PBE0@PBE gives triclinic O$_{10}$PdPtSe$_4$ in P$\bar{1}$, #2 (under uniaxial strain of +2.4% in the [001] direction) a calculated band gap E$_g$ of 3.1 eV. PET-OMAD-S (machine-learned potential) gives MgZn5O6 in P-3m1 (-2% uniaxial strain along [11-20]) a cell volume per atom of 10 Å³/atom. DFT-PBE gives tetragonal FeMnNi$_9$Pt in P4mm, #99 ((110) biaxial strain, ε = -1.6%) a density of states within about 0.4 eV of the Fermi energy of 1.103 states/eV per atom, a spin polarization near the Fermi level of -34.13 % and a largest atomic spin magnetic moment of 3.177 μB. DFT-PBE predicts that monoclinic Ag$_2$H$_2$OS in Pm, #6 (remark: doubtful: the gap is so narrow that the bands may be crossed or inverted) has a calculated smallest direct gap of 0.082 eV. DFT (r2SCAN) predicts that tetragonal LaO$_6$Sc$_2$Y in P4/mmm, #123 has an effective mass of electrons of 0.63 mₑ. DFT (r2SCAN) gives trigonal Fe$_2$O$_9$Pb$_3$W in P$\bar{3}$m1, #164 a largest atomic spin magnetic moment of 4.050 μB. rev-vdW-DF2 gives hexagonal Se$_6$TaTe$_2$W$_3$ in P$\bar{6}$m2, #187 a density of states within about 0.4 eV of the Fermi energy of 0.233 states/eV per atom. DFT (r2SCAN) predicts that hexagonal carborundum in P$\bar{6}$m2, #187 has a density of states within about 0.2 eV of the Fermi energy of 0.259 states/eV per atom, an average band velocity magnitude at E$_F$ of 11.42 10⁵ m/s and a relative energy vs. the Cm polymorph of 646.4 meV per atom. DFT-PBE predicts that orthorhombic Ga$_{10}$Nd$_3$Ni in Pmmm, #47 has a cell volume per atom of 20 Å³/atom. DFT (LDA) gives monoclinic CoMnNi$_2$ in C2/m, #12 a calculated band gap E$_g$ of 0.0 eV. PBE+D3(BJ) gives beta-GaSe in P63/mmc (-0.8% biaxial strain in the (0001) plane) (remark: without LO-TO splitting) a highest Γ-point phonon frequency of 305 cm-1. In experiments on unstrained GaSe (hexagonal layered (beta), P63/mmc), the highest zone-centre phonon is 306.4 cm⁻¹ (single crystal, Raman scattering). DFT-PBEsol gives tetragonal Ag$_2$Na$_2$SeTe in P4mm, #99 a cell volume per atom of 23 Å³/atom. PET-OMat-S (machine-learned potential) gives monoclinic GeSi$_7$ in Pm, #6 (+4.5% shear deformation between [010] and [100]) an elastic strain energy of 6.549 meV per atom and a shear stress τ of 2.224 GPa. DFT-PBEsol gives monoclinic Ge$_3$Ni$_5$ in C2/c, #15 (under uniaxial strain of +1% in the [001] direction) a d$_{max}$ from Ni to its first coordination shell of 2.840 Å and a mean ε$_{trans}$ of -0.312 %. revTPSS predicts that orthorhombic HfMoO$_8$Ti$_2$ in Pmmm, #47 has a largest atomic spin magnetic moment of 1.600 μB. DFT (LDA) predicts that GeSb2S2Te2 in R3m (at 4 GPa) has a cell volume per atom of 23 Å³/atom.